Compound & Symmetry & Case & Theory & Remark & Result & experiment \\
\hline
ordered Cs0.5Rb0.5F & R-3m & - & r2SCAN+rVV10 & - & formation energy -2.91 eV/atom & - \\
MgPdCd & P-3m1 & - & r2SCAN & - & shear modulus 29 GPa; Young's modulus 80 GPa & - \\
Fe4(OH)3Br5 & P1 & - & r2SCAN & the magnetic order is undecided & largest atomic moment 3.39 μB; magnetisation 0.35 T; lead of parallel spins over the best other order -2 meV per magnetic atom & - \\
K2Ba2Te2O9 & P-3m1 & - & r2SCAN & - & net magnetic moment 0.00 μB/atom & - \\
CaCdS2 & P3m1 & - & HSEsol & - & theoretical band gap 2.59 eV & - \\
SrNiO3 & I4/mcm & non-spin-polarized & r2SCAN & - & formation energy -1.74 eV/atom & - \\
Mn2ThSi4O12 & P4/nbm & - & r2SCAN+U+rVV10 & - & largest atomic moment 4.25 μB; magnetisation 0.00 T; lead of parallel spins over the best other order -2 meV per magnetic atom & - \\
RaBaSiS4 & Pnma & - & a fit to the RPA's screening (on r2SCAN's bands) & - & inverse range of the screening 1.26 Å⁻¹ & - \\
Co2CrCl6 & C2/m & - & r2SCAN+U+rVV10 & the magnetic order is undecided & largest atomic moment 3.46 μB; magnetisation 0.00 T; lead of parallel spins over the best other order -4 meV per magnetic atom & - \\
RbMo3Te3 & P63/m & - & r2SCAN & - & density 6.25 g/cm³; energy above competing phases -77 meV/atom; cohesive energy 4.09 eV/atom & - \\
CsCu3O2 & P-3m1 & - & PBE & - & net magnetic moment 0.00 μB/atom & - \\
BaSiO3 & Cmc21 & - & PBE0 & - & theoretical least direct gap 6.50 eV; density 4.36 g/cm³; energy above competing phases 32 meV/atom & BaSiO3 (P212121): density = 4.4 g/cm³ (given as specific gravity) \\
Sm4Mn2FeB6 & R-3m & - & r2SCAN & - & density 7.14 g/cm³; states at Fermi level 0.51 per eV per atom & - \\
Cs2BeO2 & P21/c & - & HSE06 & - & net magnetic moment 0.00 μB/atom & - \\
YRhPtSi2 & P4/nmm & - & r2SCAN & - & theoretical band gap 0.00 eV & - \\
Ac2Pt3Si & R-3m & - & r2SCAN & - & net magnetic moment 0.00 μB/atom & - \\
Mn3Rh4Ge & I4/mmm & - & r2SCAN & - & formation energy -0.54 eV/atom & - \\
zinc-blende SrO & F-43m & - & PBE & - & net magnetic moment 0.00 μB/atom & - \\
LaCoO3 & P63mc & - & PBE & - & density 6.69 g/cm³; energy above competing phases 33 meV/atom; cohesive energy 5.92 eV/atom & LaCoO3 (R-3c): density = 7280 kg/m³ (298 K, from lattice constants) \\
KLa2FeO4 & P-3m1 & - & r2SCAN & the magnetic order is undecided & largest atomic moment 2.61 μB; magnetisation 0.24 T & - \\
NbVO3(OH) & Cc & - & r2SCAN+rVV10 & - & volume 9.9 Å³/atom & - \\
Pb3ZrO8 & R-3 & - & r2SCAN & - & bulk modulus 181 GPa & - \\
CaY2V2O8 & P-421m & - & r2SCAN+U & - & largest atomic moment 0.71 μB; magnetisation 0.00 T; lead of parallel spins over the best other order -47.7 meV per magnetic atom & - \\
Tl2InGaTe4 & I-42m & - & HSE06 & - & theoretical least direct gap 1.13 eV; density 6.96 g/cm³; energy above competing phases 2 meV/atom & Tl2InGaTe4 (alloy, I4/mcm): band gap = 0.88 eV (photocurrent spectrum) \\